When Ni$_4$CBi$_2$ (I4/mmm) is calculated with r2SCAN, the V/N is 14.9 Å³/atom. We ran HSE06 on the titanium selenide TiSe$_2$ (R$\bar{3}$m) and found that its calculated band gap is 0.00 eV. As measured, TiSe2 (1T, normal state (1x1x1), P-3m1) has a band gap of 0.08 eV (300 K, ARPES). We ran r2SCAN on CsSiB$_3$O$_7$ (Pna2$_1$) and found that its closest B–O contact distance is 1.34 Å, its closest Si–O contact distance is 1.61 Å and its closest Cs–O contact distance is 3.02 Å. We ran r²SCAN shifted to the HSE06 gap on the calcium magnesium tantalum nitride CaMg$_3$Ta$_2$N$_6$ (C2/m) and found that its calculated absorption edge offset above E$_g$ is 0.67 eV, its direct optical absorption onset E$_{onset}$ at 10 μm⁻¹ is 2.97 eV, its direct absorption coefficient at 589 nm is 0.45 per μm and its photovoltaic efficiency limit of a 0.5 μm film from direct optical transitions is 12.8 %. We ran r2SCAN on K$_2$PbTeO$_6$ (R3) and found that its closest Te–O contact distance is 1.94 Å, its closest Pb–O contact distance is 2.17 Å and its closest K–O contact distance is 2.60 Å. When Pd6Ag2Ge (P-62m) is calculated with r2SCAN, the occupation n_4p per Ge atom is 2.5 and the centre of gravity of the occupied Ge 4p states with respect to the Fermi energy is -4.81 eV. When the calcium platinum antimonide Ca$_3$PtSb$_2$ (Pnma) is calculated with r²SCAN+rVV10, the formation energy per atom is -1.15 eV per atom. When the sodium cerium fluoride NaCeF$_4$ (I4$_1$/amd) is calculated with r²SCAN+U, the electron density-of-states effective mass is 22 m_0, the effective conduction band density of states (300 K) is 2.5e+21 cm^-3, the energy distance to the next-lowest conduction band with the same spin orientation is 0.00 eV, the energy distance to the bottom of the conduction band of opposite spin is 0.85 eV, the m$_{dh}$* is 31 m_0 and the valence band effective density of states N$_v$ at 300 K is 4.2e+21 cm^-3. When Na2Th(PO4)2 (C2/c) is calculated with r2SCAN, the occupation n_2p per O atom is 5.0 and the O 2p-band center vs. VBM (occupied states) is -2.41 eV. We ran r2SCAN on Pt2AgZn6 (C2/m) and found that its CIELAB lightness L* is 84, its a* is 1, its colour coordinate b* is 6 and its CIELAB chroma is 6. We ran r2SCAN on the sodium terbium sulfide NaTbS$_2$ (R$\bar{3}$m) and found that its m$_e$* (∥ ab) is 0.49 m_0 and its electron effective mass along the c axis is 0.71 m_0. When the magnesium manganese oxide Mg$_4$Mn$_9$O$_{13}$ (R3m) is calculated with HSE06, the calculated band gap is 3.23 eV. When intermetallic YMgGa$_3$ (Cmcm) is calculated with r2SCAN, the (ρλ)_max (worst transport axis) is 28.9 ×10⁻¹⁶ Ω m². We ran r2SCAN on the gadolinium rhodium silicide GdRhSi (Pnma) and found that its occupation n_3p per Si atom is 2.8 and its centre of gravity of the occupied Si 3p states with respect to the Fermi energy is -3.19 eV. When the titanium tin oxide Ti$_3$SnO$_8$ (P2) is calculated with GW (G0W0@r²SCAN), the calculated minimum direct band gap is 4.37 eV, the quasiparticle weight at the valence band maximum is 0.74, the quasi-particle pole strength at the conduction band bottom is 0.75, the bandgap calculated with spin–orbit coupling (SOC) is 4.16 eV and the calculated minimum direct band gap with spin-orbit coupling is 4.37 eV. We ran r²SCAN+rVV10 on C$_6$H$_8$AgBF$_4$N$_4$ (P$\bar{1}$) and found that its formation energy per atom is -0.66 eV per atom. When Hf(CN$_2$)$_2$ (Pbcn) is calculated with r2SCAN, the hydrostatic pressure coefficient of the energy gap is 202 meV/GPa, the calculated hydrostatic deformation potential of the gap (dE_g/dlnV) is -3.56 eV, the calculated volume deformation potential of the minimum direct band gap is -3.56 eV and the inverse volume compressibility is 17.7 GPa. When La4IrAsS2 (P2/m) is calculated with r²SCAN+rVV10, the closest La–Ir contact distance is 2.82 Å, the closest La–S contact distance is 2.96 Å and the closest La–As contact distance is 2.99 Å. We ran r2SCAN on the strontium rhodium boride Sr$_5$Rh$_{14}$B$_{10}$ (Fmmm) and found that its density of states at the Fermi level is 0.18 per eV per atom. We ran HSE06 on the lithium plutonium chloride LiPu$_2$Cl$_8$ (C2/m) and found that its calculated band gap is 0.00 eV. We ran r2SCAN on intermetallic PtAuZn$_2$ (I4/mmm) and found that its closest Au–Zn contact distance is 2.73 Å and its closest Pt–Zn contact distance is 2.73 Å. We ran r2SCAN on Na$_5$PS$_4$F$_2$ (Amm2) and found that its hull distance is 38 meV/atom, its cohesive energy per atom is 3.51 eV per atom and its theoretical density is 2.18 g/cm3. When Cu$_2$InSe$_2$S (Cc) is calculated with r2SCAN (remark: metallic, and in good metals electrons carry most of the heat), the ratio of bulk to shear moduli (K/G) is 3.23, the speed of sound (longitudinal) is 4.26 km/s, the shear wave velocity is 1.99 km/s, the v$_m$ is 2.24 km/s, the characteristic Debye temperature Θ is 239 K and the minimum phonon thermal conductivity is 0.59 W/m-K. We ran r²SCAN+rVV10 on CdC$_{12}$N$_2$H$_{10}$Br$_2$ (P$\bar{1}$) and found that its hydrostatic pressure coefficient of the energy gap is -120 meV/GPa, its calculated hydrostatic deformation potential of the gap (dE_g/dlnV) is 1.92 eV, its calculated volume deformation potential of the minimum direct band gap is 1.91 eV and its inverse volume compressibility is 15.9 GPa. When the strontium calcium lead bromide Sr$_2$CaPbBr$_8$ (P2/m) is calculated with r²SCAN+rVV10, the m$_e$*[010] is 0.65 m_0, the electron effective mass along a direction 21° from the reciprocal axis c* is 2.1 m_0 and the electron effective mass in a direction tilted 21 degrees from the a axis is 6.7 m_0. When Ac2Ni2I (P-6m2) is calculated with r²SCAN+rVV10, the Ac 6d PDOS at E$_F$ (states/eV/Ac atom) is 0.69, the Ac 5f PDOS at E$_F$ (states/eV/Ac atom) is 0.087, the Ni 3d PDOS at E$_F$ (states/eV/Ni atom) is 0.87 and the I 5p PDOS at E$_F$ (states/eV/I atom) is 0.063. We ran r²SCAN+rVV10 on the cesium scandium chromium telluride Cs$_3$Sc$_2$CrTe$_6$ (C2/m) and found that its formation energy per atom is -1.24 eV per atom. We ran r2SCAN on the platinum vanadium germanide Pt$_2$VGe (Pmma) and found that its elastic tensor component C$_{11}$ is 347 GPa, its elastic tensor component C$_{12}$ is 101 GPa, its elastic tensor component C$_{13}$ is 186 GPa, its elastic tensor component C$_{22}$ is 265 GPa, its elastic tensor component C$_{23}$ is 100 GPa and its elastic tensor component C$_{33}$ is 290 GPa. When La4Pt3Ga16 (P4/mmm) is calculated with r2SCAN, the Im ε$_{inter}$ at ħω = 0.5 eV is 50, the Im ε$_{inter}$ at ħω = 0.75 eV is 35, the Im ε$_{inter}$ at ħω = 1 eV is 37, the Im ε$_{inter}$ at ħω = 1.25 eV is 36, the Im ε$_{inter}$ at ħω = 1.5 eV is 38 and the Im ε$_{inter}$ at ħω = 2 eV is 29. When the neptunium iridium silicide NpIr$_2$Si$_2$ (P4/nmm) is calculated with r2SCAN, the density of states at the Fermi level is 0.49 per eV per atom. When the barium scandium tin oxide Ba$_2$Sc$_2$Sn$_2$O (I4/mmm) is calculated with r2SCAN, the formation energy per atom is -1.49 eV per atom. We ran r2SCAN on intermetallic Ti$_{11}$Ni$_4$Zn$_9$ (Cmmm) and found that its average Bader volume of Ti is 11.5 Å³, its average Bader volume of Ni is 16.3 Å³ and its average Bader volume of Zn is 17.8 Å³.